{"compound": "monoclinic MgZrSi2O7", "space_group": "C2", "system": "Vac_Si^0, periodic cell with 33 atoms", "method": "PBEsol+SOC", "theoretical largest energy gap near the Fermi level [eV]": 3.582, "theoretical energy gap between occupied and unoccupied states [eV]": 0.148}
{"compound": "tetragonal Zr2RhPt3Si4", "space_group": "P-4m2", "method": "PBEsol", "electronic DOS in a window of about ±0.4 eV centered on the Fermi energy [states/eV per atom]": 0.274}
{"compound": "V2CSn MAX phase", "method": "PET-MAD-S 1.6 (machine-learned potential)", "bulk modulus B0 [GPa]": 148}
{"compound": "tetragonal Zr4TiIn5", "space_group": "P4/mmm", "system": "(110) face, d_slab = 6.5 Å", "method": "r²SCAN+SOC", "electron work function [eV]": 3.95}
{"compound": "tetragonal Sc4NiIn3", "space_group": "P4/mmm", "system": "Ga_In (site 1 of 2), substitution level 1/12", "method": "r²SCAN+rVV10", "remark": "doubtful", "net μ_spin per cell [μB]": 3.739}
{"compound": "monoclinic BeZnTeS", "space_group": "Cm", "method": "PBEsol", "bulk modulus B0 [GPa]": 67}
{"compound": "tetragonal cadmium germanium nitride", "space_group": "I-42d", "system": "(110) face, d_slab = 5.2 Å", "method": "vdW-DF-C09", "E_vac − E_CBM [eV]": 4.32}
{"compound": "B2 RhIn", "system": "Si_In, substitution level 1/16", "method": "r2SCAN", "electronic DOS in a window of about ±0.4 eV centered on the Fermi energy [states/eV per atom]": 0.509}
{"compound": "Ba3Pd2Ge4", "space_group": "C2/m", "system": "(110) surface, 11.9 Å film", "method": "HSE12s", "theoretical band-gap energy [eV]": 0.00}
{"compound": "trigonal TiVN", "space_group": "P3m1", "system": "(11-20) face, d_slab = 8.7 Å", "method": "PBEsol", "avg. NN distance rNN [Å]": 1.959, "extent of the slab's atomic coordinates along the surface normal [Å]": 7.240, "shortest interatomic distance d_min [Å]": 1.863}
{"compound": "chalcopyrite silver aluminum selenide", "system": "Ge_Se, substitution level 1/16", "method": "HSE12s", "theoretical largest energy gap near the Fermi level [eV]": 1.057, "theoretical energy gap between occupied and unoccupied states [eV]": 1.057, "experiment": "undoped AgAlSe2 (I-42d): band gap = 2.55 eV"}
{"compound": "tetragonal PtIn5", "space_group": "I4/mcm", "system": "Vac_In^0 (9-fold site), in the platinum-rich limit, using a cell of 24 atoms", "method": "HSE06", "remark": "doubtful: it includes the strain energy of another functional's geometry", "energy of formation [eV]": 0.26}
{"compound": "orthorhombic Sc3GaO", "space_group": "Cmcm", "system": "(110) face, d_slab = 12.7 Å", "method": "r2SCAN", "electron work function [eV]": 3.09}
{"compound": "Sc7Co2Se2", "space_group": "Imm2", "system": "Bi substituting for Sc (next to 3 Se), 1 in 21", "method": "N12", "remark": "doubtful: it includes the strain energy of another functional's geometry", "ΔE_sub [eV]": 0.67}
{"compound": "tetragonal CuCd2InS4", "space_group": "I-42m", "system": "(100) face, d_slab = 5.6 Å", "method": "PBEsol", "E_vac − E_CBM [eV]": 3.86}
{"compound": "cubic Mn3CoSi", "space_group": "P213", "system": "(001) face, d_slab = 11.9 Å", "method": "PBEsol", "remark": "doubtful: the cells may be in different spin or electronic states, so their differences needn't come from the stated change", "magnetization M [μB per atom]": 0.45}